Calculated properties

Q: What does HSE06 give for Cs2NaZnF6 (space group Fm-3m) (-0.5% biaxial strain in the (111) plane) (remark: doubtful: the average over energy may be far from the value at the Fermi level itself, and can even change the other way)?
A: The density of states within about 0.2 eV of the Fermi energy is 0.847 states/eV per atom.

Task: estimate the r²SCAN+SOC result for In3P2Sb (space group I4/mmm).
Answer: density of states within about 0.2 eV of the Fermi energy 0.490 states/eV per atom

Q: What does HSE06 give for hexagonal InAuNb (space group #194)?
A: The density of states within about 0.2 eV of the Fermi energy is 0.623 states/eV per atom, the modulus of rigidity (Hill average) is 54.71 GPa, the Hill Young's modulus E_H is 146.7 GPa, the C11 is 233.8 GPa, the C12 is 158.7 GPa and the C13 is 84.60 GPa.

Q: What does PBEsol give for tetragonal SnIn7Ba2 (space group #115)?
A: The density of states within about 0.2 eV of the Fermi energy is 0.291 states/eV per atom.

Task: estimate the LDA result for Ru2Nb2C3 (space group C2/m) (+1% biaxial strain in the (010) plane).
Answer: density of states within about 0.2 eV of the Fermi energy 0.393 states/eV per atom

Q: What does r²SCAN+rVV10 give for Fe3Si (space group Fm-3m)?
A: The density of states within about 0.2 eV of the Fermi energy is 0.714 states/eV per atom, the Fermi velocity averaged over the Fermi surface is 4.100 10⁵ m/s, the near-E_F spin polarization is -42.06 % and the maximum local spin moment is 2.604 μB.
Experimentally, it has an ordered moment of 2.4 μB (for Fe).

Q: What does HSE12s give for Ti2Cu3Al (space group Cmmm) (remark: doubtful: it relaxed to a cell whose proportions differ from the given one's by over 8%)?
A: The density of states within about 0.2 eV of the Fermi energy is 0.421 states/eV per atom, the near-E_F spin polarization is 7.77 % and the maximum local spin moment is 1.105 μB.

Q: What does LDA give for hexagonal Pt5Mo (space group #189)?
A: The density of states within about 0.2 eV of the Fermi energy is 1.201 states/eV per atom.

Task: estimate the PBEsol result for Tl2LiMnH6 (space group P-3m1) (on the lattice of Cs2LiMnH6).
Answer: density of states within about 0.2 eV of the Fermi energy 0.383 states/eV per atom, near-E_F spin polarization -82.07 %, maximum local spin moment 2.278 μB and atomic orbital magnetic moment (most magnetic element) 0.006 μB

Task: estimate the r2SCAN result for monoclinic Nb4W (space group #12) (on the lattice of WMo4).
Answer: density of states within about 0.2 eV of the Fermi energy 0.985 states/eV per atom

Q: What does r²SCAN+D3(BJ) give for Pd7Cd (space group Fm-3m) (remark: doubtful)?
A: The density of states within about 0.2 eV of the Fermi energy is 1.330 states/eV per atom.

Task: estimate the HSE06 result for hexagonal Pd2ZrLi (space group #194).
Answer: density of states within about 0.2 eV of the Fermi energy 0.441 states/eV per atom, modulus of rigidity (Hill average) 41.53 GPa, Hill Young's modulus E_H 111.6 GPa, C11 162.7 GPa, C12 90.04 GPa and C13 88.55 GPa

Task: estimate the PBEsol result for tetragonal Ga2Fe5Si (space group #139).
Answer: density of states within about 0.2 eV of the Fermi energy 0.721 states/eV per atom, near-E_F spin polarization 51.52 % and maximum local spin moment 2.127 μB

Q: What does r2SCAN give for Sc2ZnSb4 (space group P-4m2) (-0.8% biaxial strain in the (001) plane) (remark: doubtful: the k-mesh, or the interpolation on it, may be too coarse)?
A: The density of states within about 0.2 eV of the Fermi energy is 0.289 states/eV per atom.

Q: What does PBEsol give for orthorhombic RhCo5Mo2 (space group #38) (+2% biaxial strain in the (010) plane)?
A: The density of states within about 0.2 eV of the Fermi energy is 0.790 states/eV per atom, the near-E_F spin polarization is -0.80 %, the maximum local spin moment is 0.544 μB, the total energy per atom referenced to zero strain is 15.01 meV per atom and the average in-plane stress (σ_xx + σ_yy)/2 (tensile > 0) is 10.26 GPa.

Task: estimate the optB86b-vdW result for Zr2CoNiSi2 (space group C2/m) (-0.75% uniaxial strain along [100]).
Answer: density of states within about 0.2 eV of the Fermi energy 0.596 states/eV per atom

Q: What does r²SCAN+SOC give for W2GaC (space group R3m) (on the lattice of Nb2GaC)?
A: The density of states within about 0.2 eV of the Fermi energy is 0.673 states/eV per atom and the Fermi velocity averaged over the Fermi surface is 4.283 10⁵ m/s.

Task: estimate the HSE06 result for AgAuNiSn (space group P3m1) (at 5 GPa).
Answer: density of states within about 0.2 eV of the Fermi energy 0.265 states/eV per atom

Q: What does HSE06 give for tetragonal InAg2Ca3 (space group #123) (remark: doubtful)?
A: The density of states within about 0.2 eV of the Fermi energy is 0.595 states/eV per atom.

Q: What does PBEsol give for bcc V?
A: The density of states within about 0.2 eV of the Fermi energy is 1.745 states/eV per atom, the Fermi velocity averaged over the Fermi surface is 4.064 10⁵ m/s, the modulus of rigidity (Hill average) is 35.12 GPa, the Hill Young's modulus E_H is 99.48 GPa, the C11 is 294.9 GPa and the C12 is 149.2 GPa.
Experiment gives V (Im-3m) a shear modulus of 46.9 GPa (293 K, isotropic aggregate), a Young's modulus of 128 GPa (bcc), a C11 of 228 GPa (single crystal, 300 K) and a C12 of 119 GPa (bcc).

Task: estimate the r2SCAN result for NaCl-type USb.
Answer: density of states within about 0.2 eV of the Fermi energy 1.072 states/eV per atom, Fermi velocity averaged over the Fermi surface 1.460 10⁵ m/s, near-E_F spin polarization 83.81 % and maximum local spin moment 2.736 μB
Experiment gives USb (Fm-3m) an ordered moment of 2.8 μB (for U).

Q: What does HSE06 give for tetragonal InRuNbSc (space group #99) (+1.6% uniaxial strain along [100])?
A: The density of states within about 0.2 eV of the Fermi energy is 0.493 states/eV per atom and the Fermi velocity averaged over the Fermi surface is 4.331 10⁵ m/s.

Task: estimate the HSE12 result for Sn4Si2TeSe (space group P-6m2).
Answer: density of states within about 0.2 eV of the Fermi energy 0.318 states/eV per atom

Task: estimate the LDA+SOC result for trigonal Al5NiAgRh (space group #156) (at 6 GPa).
Answer: density of states within about 0.2 eV of the Fermi energy 0.226 states/eV per atom